{"formula": "Fe4GeO8", "sg": "P63mc", "xc": "HSE06", "calculated Eg [eV]": 2.87}
{"formula": "LiBi₂VO₆", "sg": "Cc, no. 9", "case": "start: HSE06", "xc": "G₀W₀@HSE06 with spin-orbit coupling", "calculated Eg [eV]": 4.03}
{"formula": "Nb₂VSe₉", "sg": "P2₁/m, no. 11", "xc": "r²SCAN+rVV10", "calculated Eg [eV]": 0.00}
{"formula": "W₂B", "sg": "I4₁/amd, no. 141", "xc": "r2SCAN", "calculated Eg [eV]": 0.00, "measured": "W2B (I4/mcm): band gap = 0 eV (a metal, no gap)"}